Simulation summary

With PBE, we obtain for tetragonal SrSnO3 a volume of 13.7 Å³/atom. Experimentally, SrSnO3 (Pnma) has a volume of 13.13 Å³/atom (diffraction).